| Crystal | Symmetry | System | Method | Remark | Result | lab value |
|---|---|---|---|---|---|---|
| LaCoSi | - | (100) film, about 8 Å thick (on the ordered crystal's own axes), with Ga for the outermost Si | DFT-PBE | - | theoretical band gap Eg 0.00 eV | - |
| Nb-W-Al compound NbWAl6 | Cmmm | neutral aluminum-on-niobium antisite defect, supercell size: 32 atoms, reference: pure elements | PET-OMat-S (machine-learned potential) | - | E_f 2.54 eV | - |
| In-Mo compound In7Mo | Im-3m | - | PET-OMat-S (machine-learned potential) | not the ground state | ΔEf 0.31 eV atom⁻¹ | - |
| Ti6CN5 | P-1 | neutral nitrogen vacancy (site 3 of 3), supercell size: 24 atoms, reference: pure elements | DFT-r2SCAN | - | E_f 3.14 eV | - |
| CdZnO2 (cadmium zinc oxide) | R3m | (11-20) slab, 3.4 Å thick layer | DFT-PBE | - | ionization potential 5.54 eV | - |
| Ti4Si3Ge | P2/m | neutral germanium-on-silicon antisite defect (site 3 of 3), supercell size: 32 atoms | DFT-r2SCAN | - | D(E) averaged from about 0.4 eV below to about 0.4 eV above EF 0.528 states/eV per atom | - |
| B33 ZrNi | Cmcm | - | DFT-r2SCAN | doubtful: it includes the strain energy of another functional's geometry | ΔEf -0.46 eV atom⁻¹ | formation enthalpy -97.1 kJ/mol, or -0.503 eV/atom (powder, calorimetry) |
| LiGaS2 (lithium gallium sulfide) | C2 | - | PBE+D3(BJ) | - | mean atomic volume 18.7 Å^3/atom | LiGaS2 (Pna21): volume 19.90 Å³/atom (diffraction) |
| HgZn3Te2Se2 | Cm | - | GLLB-SC | - | mh* (harmonic average over directions) 0.202 m0 | - |
| rock-salt InN(001) surface | Fm-3m | 18.6 Å thick layer | PET-OMat-S (machine-learned potential) | - | specific surface energy 0.66 J m⁻² | - |
| HfTa3C4 (hafnium tantalum carbide) | Pm-3m | neutral tantalum-on-hafnium antisite defect, supercell size: 32 atoms, reference: pure elements | DFT-r2SCAN | doubtful | E_f 0.91 eV | - |
| Li2TaSbO6 | R3 | hafnium-on-tantalum substitution, substituted fraction x = 1/4 | DFT-r2SCAN | - | unit cell dimension a 5.138 Å; unit-cell edge length c 13.78 Å; average nearest-neighbor distance at the 6-coordinate dopant site 2.059 Å; relative change in volume per atom 1.127 % | - |
| WMoS4 (tungsten molybdenum sulfide) | P-6m2 | tantalum-on-tungsten substitution, substituted fraction x = 1/4 | PBE+D3(BJ) | - | theoretical occupied-unoccupied gap 0.000 eV | - |
| Ti2NbN3 (titanium niobium nitride) | Immm | - | DFT-PBE | - | unit cell dimension a 3.036 Å; lattice parameter b 4.311 Å; unit-cell edge length c 9.168 Å | - |
| SnHfO4 (tin hafnium oxide) | Cmmm | neutral oxygen vacancy (next to 2 Hf and 1 Sn), supercell size: 24 atoms, reference: pure elements | SevenNet-0 (machine-learned potential) | - | E_f 5.05 eV | - |
| CuPt-ordered InGaP2 | R3m | neutral indium-on-phosphorus antisite defect (next to 1 Ga and 3 In), supercell size: 28 atoms | DFT (LDA) | - | theoretical max. energy gap near EF 0.456 eV; theoretical occupied-unoccupied gap 0.000 eV | undoped InGaP2 (CuPt-ordered, R3m): band gap 1.8 eV (298 K, spontaneously ordered sample, approximate value) |